Simulation summary

revTPSS predicts that a (10-10) slab of wurtzite aluminum nitride [P63mc] (13.5 Å film) has an electron affinity (EA) of 2.74 eV. In the lab, AlN (P63mc) shows an electron affinity of 1.9 eV.

PW91 gives PbZnS2 [Cm] an enthalpy of formation of -0.49 eV per atom.

PET-OMAD-S (machine-learned potential) predicts that LiZnPTe4 [I-4] has an enthalpy of formation of -0.17 eV per atom.

PET-OMAD-S (machine-learned potential) gives a (10-11) slab of rhombohedral antimony (18.0 Å film) a surface energy per unit area of 0.36 J/m^2.

PBE gives the (11-20) surface of LiNbO3-type ZnGeO3 [R3c] (7.6 Å film) an electron affinity (EA) of 5.63 eV.

HSE03 predicts that a sheet of 2H-MoTe2 [P63/mmc] (2 layers) has a theoretical minimum direct band gap of 1.344 eV. In experiments on bulk MoTe2 (P63/mmc), the smallest direct gap is 1.06 eV (spectroscopic ellipsometry).

PBE gives a neutral gold vacancy (V_Au) in Li3Au [Fm-3m] (32-atom cell) an average DOS within approximately ±0.4 eV of the Fermi level of 0.345 states/eV per atom.

PBE+D3(BJ) gives SnGe2S3Se3 [P31m] a theoretical density of 5.003 g/cm³, an average nearest-neighbour interatomic distance of 2.509 Å, an a-axis length of 6.222 Å, a cell parameter along the c axis of 5.910 Å, an average bond length from Ge to its 6 closest atoms of 2.509 Å and an average bond length from Sn to its 6 closest atoms of 2.632 Å.